Computed values

| compound | symmetry | system | theory | remark | result | expt. |
|---|---|---|---|---|---|---|
| WMo3Ir2Pt2 | Pmm2 | - | PET-OMAD-S (machine-learned potential) | - | lowest zone-centre optic mode frequency (negative when imaginary) 100.8 1/cm | - |
| Mn2IrCo | C2/m | +2% biaxial strain in the (001) plane | DFT (PBEsol) | not the ground state | cell length a 8.476 Å; b-axis length 2.612 Å; lattice constant c 4.267 Å; calculated density 12.94 g/cm^3; mean nearest-neighbour distance 2.455 Å; distance from manganese to the closest atom in its first coordination shell 2.408 Å | - |
| LaEuAl8 | Cmmm | - | r2SCAN+D3(BJ) | - | electronic density of states near the Fermi level (within about 0.2 eV) 0.468 states/eV per atom; spin polarisation near the Fermi level 16.98 %; largest single-site spin moment (m_max) 6.513 Bohr magnetons | - |
| Ge2NbZrO6 | P4/mmm | - | DFT (PBEsol) | - | volume per atom 13.1 Å^3/atom | - |
| MnP-type NiGe | - | ε = +1.6% along [100], all other strain components zero | PW91 | - | calculated band gap 0.00 eV | - |
| Hf2ZrCN2 | I4/mmm | -2.4% isotropic strain within the (001) plane | DFT (PBE) | - | electronic density of states near the Fermi level (within about 0.2 eV) 0.227 states/eV per atom; strain energy Es 29.47 meV/atom; mean biaxial stress (tension positive) -16.89 GPa | - |
| Sn2Ge5Si | P3m1 | -1.6% isotropic strain within the (0001) plane | DFT (PBEsol) | - | out-of-plane strain ε⊥ for the (0001) orientation 0.615 % | - |
| In4AsP3 | Cm | Cm-type order, 46% pairs of dissimilar atoms | PBE0 | - | calculated band gap 1.70 eV | - |
| ScAuH2F2 | R3m | - | MACE-MPA-0+D3(BJ) (machine-learned potential) | doubtful: it relaxed to a cell whose proportions differ from the given one's by over 8% | volume per atom 15.5 Å^3/atom | - |
| La2ScFeO6 | R-3 | - | PET-OMat-S (machine-learned potential) | - | second-order elastic constant C44 47.26 GPa; Poisson's ratio (Hill) 0.318; longitudinal sound speed in the polycrystalline material 5.800 km s⁻¹; S-wave velocity of the polycrystalline material 2.998 km s⁻¹; θD from the mean sound velocity 427.6 K | - |
| zircon (ZrSiO4) | - | +0.75% isotropic strain within the (001) plane | HSE06@PBE | - | calculated band gap 6.83 eV | unstrained ZrSiO4 (I41/amd): band gap 7.1 eV (estimate from synchrotron-excited luminescence spectra) |
| K3HI2 | P4/mmm | - | PBE+D3(BJ) | - | calculated density 2.475 g/cm^3; mean nearest-neighbour distance 3.089 Å; cell length a 4.754 Å; lattice constant c 11.04 Å; average distance from the K site to the atoms in its nearest-neighbour shell 3.227 Å | - |